| Compound | Space group | Case | Method | Remark | Result | lab value |
|---|---|---|---|---|---|---|
| AlB2-type MgB2 | P6/mmm | +4.5% uniaxial strain along [1-100] | PBE+D4 | - | D(E_F) 0.228 states/eV per atom; average v_F 8.558 10⁵ m/s; E(ε) − E(0) 23.67 meV/atom; uniaxial normal stress (compression negative) 17.64 GPa | - |
| MnRu3 | R-3m | on the lattice of MnFe3 | r2SCAN meta-GGA | - | density of states within about 0.2 eV of the Fermi energy 1.233 states/eV per atom; average v_F 4.011 10⁵ m/s; electron spin polarization in an energy window around E_F 11.18 %; highest spin magnetic moment among all atomic sites 2.816 μB | - |
| Ti4AlSiC2 | Pm | - | r2SCAN meta-GGA | doubtful: it includes the strain energy of another functional's geometry | heat of formation -0.69 eV per atom | - |
| Ta2W3CN4 | Cm | - | DFT (PBEsol) | - | mean distance between the tungsten site and the 6 closest atoms 2.192 Å | - |
| Ni2NBr | P-6m2 | at 10 GPa | DFT (PBEsol) | - | density of states within about 0.2 eV of the Fermi energy 1.008 states/eV per atom; average v_F 2.286 10⁵ m/s; electron spin polarization in an energy window around E_F 2.92 %; highest spin magnetic moment among all atomic sites 0.100 μB | - |
| MoSeS | P-3m1 | -0.8% (0001) biaxial strain | GLLB-SC | - | calculated direct band gap 1.115 eV | - |
| Al2SnO5 | Cmcm | +0.8% (001) biaxial strain | DFT (PBEsol) | - | largest Sn–ligand distance in the first coordination shell 2.188 Å; out-of-plane strain normal to (001) -0.731 % | - |
| CuAu-ordered Ga2AsSb | - | +1% (001) biaxial strain | PET-OMat-S (machine-learned potential) | - | E(ε) − E(0) 1.421 meV/atom; average in-plane stress (σ_xx + σ_yy)/2 (tensile > 0) 0.830 GPa | - |
| Sr2NbTiO6 | I4/m | - | DFT (PBE) | - | density of states within about 0.2 eV of the Fermi energy 0.221 states/eV per atom | - |
| ZnCuTe2 | P4/mmm | - | MACE-MPA-0 (machine-learned potential) | - | heat of formation -0.08 eV per atom | - |
| WSTe | - | 2D sheet, biaxial in-plane strain ε = -1% | PBE0@PBE | doubtful | electron affinity 2.47 eV | - |
| LaAgAl3 | I4mm | - | DFT (PBE) | - | volume 21.3 A^3/atom | - |
| Sn3SiGe4 | P-43m | - | DFT (PBE) | - | a-axis lattice constant 6.052 Å; density 5.056 g/cm3; mean nearest-neighbor separation 2.555 Å; shortest center-to-vertex distance in the Si coordination polyhedron 2.488 Å; largest Si–ligand distance in the first coordination shell 2.488 Å | - |
| Nb4TaN5 | R-3m | - | r2SCAN meta-GGA | - | density of states within about 0.2 eV of the Fermi energy 0.437 states/eV per atom | - |
| Pd4PbSi | Pmmn | same cell size and shape as Pd4GeSi | DFT (PBE) | - | density of states within about 0.4 eV of the Fermi energy 0.416 states/eV per atom | - |
| L12 TiNi3 | Pm-3m | - | DFT (PBEsol) | - | volume 11.3 A^3/atom | TiNi3 (P63/mmc): volume = 11.67 Å³/atom (diffraction) |
| rutile HfO2 | - | - | r2SCAN meta-GGA | - | calculated VBM–CBM gap 4.18 eV | HfO2 (phase not stated): band gap = 6.0 eV |
| La2WO6 | P212121 | [010] axis strained by +2%, remaining dimensions unchanged | PBE0@PBE | - | calculated VBM–CBM gap 5.90 eV | - |
| MoSi2-type Hf2Cu | I4/mmm | +0.8% (001) biaxial strain | r2SCAN meta-GGA | - | density of states within about 0.2 eV of the Fermi energy 0.487 states/eV per atom; average v_F 3.881 10⁵ m/s; E(ε) − E(0) 1.249 meV/atom; average in-plane stress (σ_xx + σ_yy)/2 (tensile > 0) 1.442 GPa | - |
| SnBi2Se4 | Fmmm | - | PET-MAD-S 1.6 (machine-learned potential) | - | total-energy difference E − E(ordered I-4m2) 42.41 meV/atom | - |
| Fe2CoNi | I-4m2 | - | DFT (PBEsol) | - | density of states within about 0.2 eV of the Fermi energy 0.881 states/eV per atom; average v_F 2.835 10⁵ m/s; electron spin polarization in an energy window around E_F -45.76 %; highest spin magnetic moment among all atomic sites 2.525 μB; Drude ħω_p (rms average over x, y and z) 5.570 eV; bare in-plane plasma frequency ω_p,ab 5.597 eV | - |
| Ca3SbN | Pm-3m | +1% uniaxial strain parallel to [110] | DFT (PBEsol) | - | density 3.813 g/cm3; mean nearest-neighbor separation 2.601 Å; shortest center-to-vertex distance in the N coordination polyhedron 2.397 Å; largest N–ligand distance in the first coordination shell 2.411 Å; average strain perpendicular to the loading direction -0.165 % | - |
| NdPb2VO6 | C2/c | - | PBE+U | - | volume 14.6 A^3/atom | - |
| Cd2In3AlO8 | R-3m | - | DFT (PBEsol) | - | volume 13.0 A^3/atom | - |
| Pb5In3 | P3m1 | - | PET-OMat-S (machine-learned potential) | - | volume 30.7 A^3/atom | - |
| Ti2TaMo3 | Cmmm | +2% (001) biaxial strain | DFT (PBEsol) | - | largest Mo–ligand distance in the first coordination shell 3.240 Å; out-of-plane strain normal to (001) -2.174 % | - |
| CdSn3O4 | P4mm | - | r2SCAN+rVV10 | - | electron effective mass 0.93 m_0 | - |
| tetragonal BaTiO3 | - | [110] axis strained by +2.4%, remaining dimensions unchanged | DFT (PBEsol) | - | E(ε) − E(0) 6.912 meV/atom; uniaxial normal stress (compression negative) 7.362 GPa | - |
| Sr2TiTaO6 | P4/mmm | - | DFT (PBEsol) | - | density of states within about 0.2 eV of the Fermi energy 0.200 states/eV per atom | - |
| PtIrSi | F-43m | - | MACE-MPA-0 (machine-learned potential) | - | heat of formation -0.66 eV per atom | - |
| Sr3CdNb2O9 | P-3m1 | - | MACE-MPA-0+D3(BJ) (machine-learned potential) | - | heat of formation -2.79 eV per atom | - |
| ScGaN2 | P3m1 | - | DFT (PBEsol) | - | bulk modulus B_0 160 GPa | - |